DFT (PBEsol) predicts that LiMgPdSn [P4222] has a density of states within about 0.4 eV of the Fermi energy of 0.288 states/eV per atom and an energy relative to the ordered F-43m structure of 73.15 meV/atom. GFN1-xTB (tight binding) predicts that SnGe2Si5 [Pmm2] has a volume per atom of 23.7 A^3/atom. DFT (PBEsol) gives Hf2IrRhMn2Ga2 [P-4m2] a net magnetization of 0.24 μB/atom. r2SCAN meta-GGA predicts that Mo4Cu3 [Fmmm] (at the lattice parameters of Mo4Ag3) has a density of states within about 0.2 eV of the Fermi energy of 0.786 states/eV per atom. HSE06 hybrid DFT predicts that YAu2Al2 [I4/mmm] has a lowest zone-center optical phonon frequency (negative if imaginary) of 69.74 cm⁻¹. PET-OMat-S (machine-learned potential) predicts that PbHg4S5 [I4/mmm] has a volume per atom of 22.8 A^3/atom. PBEsol+D3(BJ) gives Pb6SnO8 [Fm-3m] a volume per atom of 17.3 A^3/atom. r2SCAN meta-GGA gives InAl3BP5 [R3m] a directional harmonic mean hole mass ⟨1/mh*⟩⁻¹ of 0.364 m_0 and a median ħω of optical transitions of 5.081 eV. r2SCAN+D3(BJ) predicts that C12H10Cl2HgN2O4 [P-1] (P = 0.5 GPa) has a conduction-band effective mass of 4.84 m_0. HSE06 hybrid DFT gives CaZnC2O6 [R-3] a conduction-band effective mass of 0.97 m_0. r2SCAN+rVV10 predicts that C12H8AgN5O3 [C2] (P = 1.5 GPa) has a volume per atom of 9.8 A^3/atom. In experiments on C12H8AgN5O3 (C2) at ambient pressure, the volume is 11.46 Å³/atom (293 K, diffraction). SevenNet-0 (machine-learned potential) gives TiCo2IrSi5 [P3m1] (biaxially strained by -1% in the (0001) plane) an energy relative to the unstrained structure of 1.406 meV/atom and a mean in-plane stress σ∥ (positive = tensile) of -1.523 GPa. HSE06 hybrid DFT predicts that Sr4Hg5La [P4/mmm] has a ΔEf of -0.55 eV atom⁻¹. PET-OMat-S+D3(BJ) (machine-learned potential) predicts that C10H4N2S2 [P21/c] (biaxially strained by +2% in the (010) plane) has a volume per atom of 12.4 A^3/atom. When unstrained C10H4N2S2 (P21/c) is measured, the volume is 12.86 Å³/atom (293 K, diffraction). HSE06 hybrid DFT predicts that TiWAs [P-62m] has a calculated band-gap energy of 0.00 eV. WC gives vanadium carbide [Cmcm] (remark: doubtful: it includes the strain energy of another functional's geometry) a ΔEf of -0.05 eV atom⁻¹. Measurements on VC (Fm-3m) find a formation enthalpy of -102.6 kJ/mol (298 K). HSE06 hybrid DFT gives LiSc2NbO6 [P21/c] a conduction-band effective mass of 1.39 m_0. DFT (PBEsol) gives Ba3Bi2Sb4 [C2/c] a ΔEf of -0.63 eV atom⁻¹. MS1 gives Hf2SiPTe2 [P-4m2] (remark: doubtful: it includes the strain energy of another functional's geometry) a ΔEf of -0.77 eV atom⁻¹. r2SCAN+rVV10 gives Ni2Ru7 [Immm] (remark: doubtful: it includes the strain energy of another functional's geometry) a ΔEf of 0.14 eV atom⁻¹. HSE03 gives YPd2Mg3 [P6/mmm] a calculated band-gap energy of 0.00 eV. DFT (PBEsol) predicts that cubic lead scandium niobate has a directional harmonic mean hole mass ⟨1/mh*⟩⁻¹ of 0.452 m_0. EV93 predicts that W2Pb2S5Se3 [P3m1] has a density of states within about 0.4 eV of the Fermi energy of 0.417 states/eV per atom. HSE06 hybrid DFT gives NbReS3Se [P3m1] (remark: doubtful: it includes the strain energy of another functional's geometry) a ΔEf of -0.60 eV atom⁻¹. DFT (PBEsol) predicts that MnGaSi [Pnma] has a ΔEf of -0.29 eV atom⁻¹. DFT-LDA predicts that NbV5 [Cmmm] has a density of states within about 0.2 eV of the Fermi energy of 1.675 states/eV per atom. PET-MAD-S 1.6 (machine-learned potential) predicts that copper zinc germanium sulfide [Ama2] has a lowest zone-center optical phonon frequency (negative if imaginary) of 57.09 cm⁻¹. r2SCAN-L predicts that MnAu5 [Pmmn] (collinear AFM, moments changing sign from one (010) plane to the next) has a spectral reflectance at 589 nm of 71.17 %, a 589 nm refractive index of 1.639, an extinction coefficient k at 589 nm of 3.971, a 193 nm refractive index of 1.417 and an extinction coefficient k at 193 nm of 1.459. MS-PBEl predicts that Sc5Co4Sb [P4/mmm] (spins alternating (110) planes) (remark: doubtful: it includes the strain energy of another functional's geometry) has an energy relative to the ferromagnetically initialized state of 69.43 meV per Co atom. WC gives Pb2Lu2O5 [P4/mmm] a directional harmonic mean hole mass ⟨1/mh*⟩⁻¹ of 0.541 m_0. HSE06 hybrid DFT predicts that Y4SnWS2 [P2/m] has a ΔEf of -0.92 eV atom⁻¹. r2SCAN meta-GGA predicts that Ra4SrTe5 [R-3m] has a density ρ of 5.910 g cm⁻³, an avg. NN distance rNN of 3.561 Å, a lattice constant a of 5.055 Å, a c-axis length of 62.07 Å and an average distance from the Ra site to its 6 nearest neighbors of 3.614 Å.